Compound & Symmetry & System & Method & Remark & Result & experiment \\
\hline
Sc2CuGa & P4/mmm & - & r²SCAN & - & volume 17.9 Å³/atom & - \\
1T-MnSe$_{2}$ & P$\bar{3}$m1, no. 164 & +2.25% biaxial strain in the (0001) plane & LDA & - & density of states within about 0.2 eV of the Fermi level 0.700 states/eV per atom; mean Fermi velocity 2.293 10⁵ m/s; spin polarisation near the Fermi level -45.06 %; largest spin moment on one atom 2.894 μB & unstrained MnSe2 (cubic, Pa-3): ordered moment 5 μB (for Mn, 4.2 K) \\
strontium nickel arsenide SrNi$_{2}$As$_{2}$ & I4/mmm, no. 139 & +3% biaxial strain in the (100) plane & optB86b-vdW & - & volume 18.5 Å³/atom & - \\
Ba$_{2}$CuAgCd$_{2}$S$_{5}$ & Cm, no. 8 & +2.25% biaxial strain in the (001) plane, other dimensions held & HSE06 & - & lowest optical phonon at the zone centre (negative if imaginary) 33.92 cm⁻¹ & - \\
Pt4AgTi3Cu2 & Pmmm & - & PBEsol & - & density of states within about 0.4 eV of the Fermi level 0.650 states/eV per atom; shear modulus (Hill average) 71.09 GPa; Young's modulus (Hill average) 190.1 GPa; highest zone-centre vibration of the computed cell 268.6 cm⁻¹; Poisson's ratio (Hill average) 0.337; longitudinal speed of sound in a polycrystal 4.672 km/s & - \\
Be$_{4}$Se$_{3}$O & P$\bar{4}$3m, no. 215 & - & N12 & - & static permittivity 8.3 & - \\
Zr$_{4}$AlC$_{2}$As & P$\bar{6}$m2, no. 187 & on the lattice of Zr4SnC2As & HSE06 & - & theoretical band gap 0.00 eV & - \\
A15 V$_{3}$Sn & - & +0.5% biaxial strain in the (001) plane & HSE06 & - & theoretical band gap 0.00 eV & unstrained V3Sn (A15, Pm-3n): band gap 0 eV (a metal, no gap) \\
ScPb intermetallic & Cmcm, no. 63 & - & HISS & - & lowest optical phonon at the zone centre (negative if imaginary) 34.78 cm⁻¹ & - \\
RbLiSO4 & F-43m & - & r²SCAN & doubtful & hole mass (harmonic mean over directions) 2.641 m_e & - \\
barium tin bismuth oxide Ba$_{2}$SnBiO$_{6}$ & Fm$\bar{3}$m, no. 225 & - & vdW-DF-cx & - & energy of formation -2.16 eV/atom & - \\
barium strontium nickel oxide BaSr$_{5}$Ni$_{2}$O$_{8}$ & C2, no. 5 & - & r²SCAN & doubtful & hole mass (harmonic mean over directions) 6.541 m_e & - \\
Ba2Mn2FeCoP4 & C222 & at 9 GPa & WC & - & density of states within about 0.2 eV of the Fermi level 0.642 states/eV per atom & - \\
Ba3La3YO9 & R3 & - & PBEsol & - & energy of formation -3.12 eV/atom & - \\
MnInSn intermetallic & I4mm, no. 107 & - & HSE06 & - & theoretical band gap 0.00 eV & - \\
Sn$_{3}$Se$_{2}$Te & P2$_{1}$/m, no. 11 & on the lattice of Pb3Se2Te & HSE12s & - & theoretical band gap 0.49 eV & - \\
Pt$_{2}$Al$_{3}$ intermetallic & P$\bar{3}$m1, no. 164 & - & EAM (force field) & - & volume 16.4 Å³/atom & - \\
barium selenide BaSe$_{3}$ & P$\bar{4}$2$_{1}$m, no. 113 & - & HSE06 & - & theoretical smallest direct gap 2.009 eV & smallest direct gap 1.7 eV (powder, optical absorption edge) \\
ScNb2Mg & P4/mmm & - & optB86b-vdW & - & mean Fermi velocity 2.672 10⁵ m/s & - \\
Co2AgAl & P3m1 & - & SevenNet-l3i5 (machine-learned potential) & - & bulk modulus 179 GPa & - \\
hafnium tin sulfide HfSnS$_{4}$ & P2/m, no. 10 & - & rVV10 & - & highest zone-centre vibration of the computed cell 318.2 cm⁻¹; energy of mixing from HfS2 and SnS2 in the P-3m1 structure 57.39 meV/atom & - \\
potassium platinum sulfide K$_{2}$PtS$_{2}$ & Immm, no. 71 & +3% biaxial strain in the (010) plane & PBEsol & - & energy relative to the unstrained cell 12.43 meV/atom; mean in-plane stress, positive in tension 2.737 GPa & - \\
Hg$_{2}$Zn$_{5}$S$_{4}$Se$_{3}$ & R3m, no. 160 & - & r²SCAN & doubtful: the gap is so narrow that the bands may be inverted & mean electron mass 0.10 m_e & - \\
ordered Sn$_{0.25}$Si$_{0.25}$Ge$_{0.5}$ & R3m, no. 160 & +3% biaxial strain in the (0001) plane & r²SCAN & - & volume 26.1 Å³/atom & - \\
TaMoCo$_{6}$ intermetallic & P$\bar{6}$m2, no. 187 & on the lattice of TaMoRh6 & HSE06 & - & net moment 1.54 μB/atom & - \\
RuMn intermetallic & R$\bar{3}$m, no. 166 & on the lattice of NiMn & r2SCAN+rVV10 & - & density of states within about 0.2 eV of the Fermi level 1.451 states/eV per atom; mean Fermi velocity 3.457 10⁵ m/s & - \\
thallium indium selenide TlInSe & P2$_{1}$/m, no. 11 & - & r²SCAN & - & volume 31.2 Å³/atom & - \\
K$_{5}$AuO$_{2}$S & P4/mmm, no. 123 & - & HSE03+SOC & - & elastic Debye temperature 222.4 K & - \\
Sr$_{2}$AgAuAsPO$_{8}$ & Amm2, no. 38 & - & mBEEF & - & theoretical band gap 1.46 eV & - \\
Pt4AgTi4Cu & Pmm2 & - & MACE-MPA-0 (machine-learned potential) & - & bulk modulus 170 GPa & - \\
In$_{2}$Ga$_{2}$PAs$_{3}$ & P3m1, no. 156 & +1.2% uniaxial strain along [0001] & HSE06 & - & theoretical band gap 0.49 eV & - \\
Cu$_{2}$ZnSiS$_{2}$Se$_{2}$ & Fmm2, no. 42 & - & HSE06 & - & theoretical band gap 1.97 eV & - \\